Simulation summary

| formula | space group | case | functional | remark | result | measured |
|---|---|---|---|---|---|---|
| rhombohedral AlSc2YN4 | R-3m | (10-10) in-plane biaxial strain of +1.6%, no out-of-plane cell relaxation | HSE06 | - | mean distance to the nearest neighbour 2.230 Å; shortest distance from Al to its first shell of neighbours 2.146 Å; longest distance from Al to its first shell of neighbours 2.191 Å | - |
| trigonal ZnSiN2 | P3m1 | under uniaxial strain of +1.5% in the [11-20] direction, other dimensions fixed | DD-PBE0 | - | calculated band gap 1.98 eV | - |
| orthorhombic ordered SrRu2SiAs0.5P0.5 | Amm2 | -1% [010] uniaxial strain | r²SCAN | - | volume 18.3 Å³ per atom | - |
| monoclinic AlGa2YN4 | Pm | - | RS-DDH | - | calculated smallest direct gap 3.091 eV | - |
| cubic Ni5Ta | F-43m | - | rMS-RPBEl | - | density of states within about 0.2 eV of the Fermi level 0.705 states/eV per atom | - |
| anatase TiO2 | I4_1/amd | (100) in-plane biaxial strain of +2%, no out-of-plane cell relaxation | rigid-ion Morse (force field) | - | energy relative to the unstrained cell 11.09 meV/atom; mean in-plane stress, positive in tension 7.349 GPa | - |
| SrZnAsH | P3m1 | - | DD-PBE0 | - | calculated band gap 1.81 eV | - |
| hexagonal Cu3Ta | P6_3/mmc | - | PET-OMat-S (machine-learned potential) | - | elastic constant C44 62.66 GPa; Poisson's ratio (Hill average) 0.405 | - |
| tetragonal HgPtTi | P4/nmm | keeping the TiPtAu lattice | vdW-DF2 | - | calculated band gap 0.00 eV | - |
| rhombohedral TlYSTe | R3m | - | rMGGAC | - | mean electron mass 1.01 electron masses | - |
| La4In2O | I4/mmm | - | PBEsol | - | volume 28.7 Å³ per atom | - |
| Mn5NiSn2N2 | I4/mmm | - | r²SCAN | - | net moment 1.72 μB per atom | - |
| triclinic SiCO4 | P1 | - | N12 | - | mean electron mass 0.67 electron masses | - |
| tetragonal TaNO | I4_1md | - | PBEsol | - | lowest optical phonon at the zone centre (negative if imaginary) 96.34 cm⁻¹; mean lattice thermal conductivity at 300 K 12.29 W/(m K); lattice thermal conductivity across the c axis at 300 K 15.36 W/(m K); mean lattice thermal conductivity at 300 K with a single isotope of each element 12.29 W/(m K) | - |
| Ir3Si | I4/mcm | - | MS1 | - | density of states within about 0.2 eV of the Fermi level 0.505 states/eV per atom | - |
| Ca2Si | Fm-3m | +4.5% uniaxial strain along [001] | r²SCAN | - | density 1.889 g/cm³; mean distance to the nearest neighbour 3.140 Å; shortest distance from Ca to its first shell of neighbours 3.140 Å; longest distance from Ca to its first shell of neighbours 3.140 Å; mean transverse strain -0.558 % | unstrained Ca2Si (PbCl2 type, Pnma): density = 2.17 g/cm³ |
| trigonal Mg2CaSb2 | P-3m1 | external pressure of 4 GPa | PBEsol | - | change in volume -7.689 % | - |
| hexagonal LuCsO2 | P6_3/mmc | - | LDA | without LO-TO splitting | top optical phonon 489 cm⁻¹ | - |
| tetragonal NbTiLa2Ge2 | P-4m2 | under biaxial strain of -1% in the (001) plane | MACE-MPA-0 (machine-learned potential) | - | lowest optical phonon at the zone centre (negative if imaginary) 66.13 cm⁻¹ | - |
| Zr2Ti3WC6 | P4/mmm | - | HSE06 | - | energy of formation -0.75 eV per atom | - |
| KGaO2 | I-42d | - | HSE06+BSE | - | binding energy of the lowest direct exciton 0.547 eV; energy of the lowest bright exciton 4.269 eV; refractive index at 589 nm with excitons 1.851 | - |
| tetragonal Ni4Mn4Fe | I4/mmm | - | BLYP | not the ground state; doubtful | density of states within about 0.4 eV of the Fermi level 1.272 states/eV per atom; spin polarisation near the Fermi level 6.81 %; largest spin moment on one atom 1.909 μB | - |
| rhombohedral SbRhF6 | R-3 | - | evGW0@PBEsol | - | calculated band gap 3.51 eV | - |
| infinite-layer CuCaO2 | - | +2% [100] uniaxial strain | SevenNet-0 (machine-learned potential) | without LO-TO splitting | top optical phonon 571 cm⁻¹ | CuCaO2 (infinite-layer, P4/mmm): highest zone-centre phonon = 573 cm⁻¹ (film, 300 K, infrared reflectivity) |
| cubic FeSi2 | Fm-3m | under biaxial strain of -1% in the (111) plane | HSE06 | without LO-TO splitting | top optical phonon 339 cm⁻¹ | - |
| tetragonal Bi2LaO4Br | P4/mmm | -1.6% [100] uniaxial strain | PBEsol | - | energy relative to the unstrained cell 1.690 meV/atom; uniaxial stress, positive in tension -1.861 GPa | - |
| trigonal Zn4Cd2S3Se3 | P3m1 | under biaxial strain of +0.5% in the (10-10) plane | Stillinger-Weber (force field) | - | volume 23.0 Å³ per atom | - |
| Ge4Sn2SiC | Pm | - | MS-B86bl | - | density of states within about 0.4 eV of the Fermi level 0.199 states/eV per atom | - |
| monoclinic ordered Mg0.75Cd0.25S0.25Se0.25Te0.5 | Cm | external pressure of 1 GPa | LDA | - | volume 28.0 Å³ per atom | - |
| rhombohedral IrKS2 | R3m | +3% [0001] uniaxial strain | evGW@r2SCAN | - | calculated smallest direct gap 2.389 eV | - |
| orthorhombic Al2InPAs2 | Imm2 | - | TPSSh | - | calculated smallest direct gap 2.322 eV | - |
| TaPd | P4/nmm | +3% biaxial strain in the (001) plane | vdW-DF3-opt1 | - | volume 16.7 Å³ per atom | - |